Computed values

When Ba2YInSe5 [No. 36] (+3% isotropic strain within the (001) plane) is calculated with DFT-r2SCAN, the atomic volume is 31.3 Å3/atom. Experiment gives unstrained Ba2YInSe5 (Cmc21) a volume of 29.37 Å³/atom (153 K, diffraction).

We ran SevenNet-0 (machine-learned potential) on RuCo2PtSi4 [R-3m] (remark: doubtful: it relaxed to a cell whose proportions differ from the given one's by over 8%) and found that its atomic volume is 12.4 Å3/atom.

We ran DFT-r2SCAN on HfTaC2 [No. 123] and found that its atomic volume is 11.7 Å3/atom.

When nickel [No. 229] is calculated with PET-OMat-S (machine-learned potential), the atomic volume is 10.8 Å3/atom. Experiment gives Ni (Fm-3m) a volume of 10.94 Å³/atom (293 K, diffraction).

We ran rigid-ion Morse (force field) on cubic stannic oxide [No. 205] and found that its atomic volume is 11.1 Å3/atom. Experimentally, SnO2 (P42/mnm) has a volume of 11.91 Å³/atom (diffraction).

We ran RPBE on PbAl2HfO6 [No. 123] and found that its atomic volume is 10.6 Å3/atom.

When CsCl-type CuZr (uniaxial strain ε = -0.8% along [110]) is calculated with DFT-PBE, the atomic volume is 17.5 Å3/atom.

When Zr2Ti2CN3 [No. 166] (-0.75% isotropic strain within the (0001) plane) is calculated with DFT-r2SCAN, the atomic volume is 10.9 Å3/atom.

We ran DFT-r2SCAN on HfW2MoN4 [No. 164] (-1.2% isotropic strain within the (11-20) plane) and found that its atomic volume is 10.3 Å3/atom.

When LiErSe2 [No. 166] is calculated with DFT-PBE, the atomic volume is 23.1 Å3/atom.

When Ni2AlAs [No. 26] (-3% isotropic strain within the (010) plane) is calculated with PET-OMat-S (machine-learned potential), the atomic volume is 13.3 Å3/atom.

When FeAu2Ni [P4/mmm] is calculated with EAM (force field) (remark: not the ground state), the atomic volume is 14.1 Å3/atom.

When ordered Mg0.75Zn0.25O [No. 65] is calculated with PBE+D3, the atomic volume is 9.5 Å3/atom.

We ran DFT (LDA) on lithium nitrate [No. 167] and found that its atomic volume is 8.7 Å3/atom.

When SrCo2Si2O8 [C2] is calculated with PBE+U, the atomic volume is 14.7 Å3/atom.

When zincblende cadmium(II) telluride [No. 216] (+2% isotropic strain within the (111) plane) is calculated with DFT-PBEsol, the atomic volume is 34.7 Å3/atom. In the lab, unstrained CdTe (F-43m) shows a volume of 34.01 Å³/atom (diffraction).